sodium manganese chloride (Na2MnCl4) (P42/mmc) by r2SCAN+U => maximal altermagnetic spin-splitting energy 0.14 eV, average altermagnetic spin splitting 0.019 eV, energy of the lowest non-altermagnetic order relative to the lowest altermagnetic order 1.0 meV per magnetic atom
TlLa2CuO6 (P21/c) by r2SCAN => magnetic moment 0.00 μB per atom
Li3LaBi2 (P-3m1) by r2SCAN+rVV10 => modulus of rigidity 30 GPa, Young's modulus 72 GPa
rubidium lithium cobalt fluoride (Rb2LiCoF6) (P-1) by r2SCAN+U => ΔEf -2.79 eV/atom
intermetallic Co2NbGa (Fm-3m) by r2SCAN+rVV10 => volume per atom 12.9 Å³/atom [experiment: volume 13.17 Å³/atom (diffraction)]
potassium palladium arsenide (K2PdAs2) (Cmcm) by r2SCAN => volume per atom 26.8 Å³/atom
CuV2O6 (I4122) by r2SCAN => mass density 1.45 g cm⁻³, atomisation energy per atom 5.40 eV/atom
potassium manganese oxide (KMnO2) (Cmc21) by r2SCAN+U+rVV10 => ΔEf -1.93 eV/atom